Computed values

DFT-PBEsol predicts that Fr₄HgP₂ in R3̄m has an elastic stiffness constant C13 of 7.15 GPa, an elastic stiffness constant C33 of 31.67 GPa, an elastic stiffness constant C44 of 5.01 GPa, a Hill-averaged Poisson ratio of 0.303, a polycrystalline longitudinal sound velocity of 1.930 km s⁻¹ and a v_t (polycrystal) of 1.026 km s⁻¹.

HSE06+D3(BJ) predicts that NbTeSe in P3̄m1 has an electronic DOS in a window of about ±0.4 eV centered on the Fermi energy of 0.484 states/eV per atom.

DFT-PBEsol predicts that Pt in R-3m has an elastic Debye temperature θ_D of 227.0 K. Experimentally, Pt (Fm-3m) has a Debye temperature of 240 K (compiled low-temperature limit).

LDA+U+SOC gives LuRhIn5 in P4/mmm an electronic DOS in a window of about ±0.2 eV centered on the Fermi energy of 0.325 states/eV per atom.

r2SCAN+D3(BJ) predicts that C₆H₁₂Se₂ in P1̄ (remark: doubtful) has a hole effective mass (harmonic mean over directions) of 4.085 m₀.

DFT (LDA) predicts that Sn₂CdO₃ in Pmn2₁ (using the Sn₂MgO₃ cell parameters) has a hole effective mass (harmonic mean over directions) of 0.323 m₀.

SevenNet-0 (machine-learned potential) predicts that Cd₄ZnS₄Se in R3m has a V/N of 25.7 Å³/atom.

DFT-r2SCAN predicts that Au₂ZnGeS₄ in Pmn2₁ has a ΔH_f of -0.32 eV/atom.

DFT-PBEsol predicts that Hf₂Co₂Cu in P4/mbm has an electronic DOS in a window of about ±0.2 eV centered on the Fermi energy of 0.990 states/eV per atom, a polycrystalline shear modulus in the Voigt-Reuss-Hill approximation of 43.98 GPa, a Young's modulus (Voigt–Reuss–Hill average) of 121.2 GPa, an elastic stiffness constant C11 of 202.6 GPa, an elastic stiffness constant C12 of 129.7 GPa and an elastic stiffness constant C13 of 158.2 GPa.

DFT-PBEsol predicts that ordered Hf₀.₅Zr₀.₅Mn₂ in F4̄3m (FM configuration) has a total magnetic moment per atom of 0.46 μB per atom.

DFT-r2SCAN gives TlGaTe₂ in Ama2 a ΔH_f of -0.35 eV/atom.

DFT (LDA) gives PbSnTe2 in Amm2 a calculated lowest direct band-gap energy E_dir of 0.625 eV.